DFT results

crystal, symmetry, functional, V/N [Å³ per atom], observed
Mn₃Fe₄, "I4/mmm, #139", r²SCAN, 13, -
ordered InAs₀.₅P₀.₅, "P4̄m2, #115", r²SCAN, 27, -
Sr₄Fe₃O₁₀, "I4/mmm, #139", r²SCAN, 12, -
Ti₂Sn, "P6₃/mmc, #194", r²SCAN, 18, volume 17.81 Å³/atom (diffraction)
ZrTiZnN, "Cmcm, #63", r²SCAN, 14, -
α-Mg₃Sb₂, -, r²SCAN, 26, volume 26.18 Å³/atom (diffraction)
NaCl-type SnTe, -, r2SCAN+rVV10, 32, volume 31.55 Å³/atom (diffraction)
romarchite (SnO), -, r2SCAN+rVV10, 17, volume 17.48 Å³/atom (diffraction)
NiGaCrO₄, "P4₁22, #91", r2SCAN+U, 10, -
GeMoO₂, "P2/c, #13", r2SCAN+U, 14, -
Ti₂VO₄, "C2/m, #12", r2SCAN+U, 11, -
GaCr₃S₆, "I4₁/amd, #141", r²SCAN, 18, -
Ti4MoCo, Amm2, r²SCAN, 15, -
Cs2Pt3Se4, Fmmm, HSE, 31, -
LuCrO₄, "I4₁/amd, #141", HSE, 13, volume 12.76 Å³/atom (diffraction)
orthorhombic CaHfO₃, -, r²SCAN, 13, -
In₂AlSb₃, "I4̄m2, #119", r2SCAN+rVV10, 33, -
SrMnSnS4, Fdd2, r2SCAN+rVV10, 25, -
Na₂Pb₃S₄, "C2/c, #15", r2SCANh, 33, -
Ce2Ru2In, Cmmm, r²SCAN, 22, -
beta-SrCN₂, -, r²SCAN, 17, "volume 17.12 Å³/atom (293 K, diffraction)"
ScNbSi, P4/nmm, r²SCAN, 19, -
CdBe₂Se₃, "Fdd2, #43", r²SCAN, 21, -
Ag₂TiO₃, "C2/c, #15", r2SCAN+rVV10, 13, volume 13.18 Å³/atom (diffraction)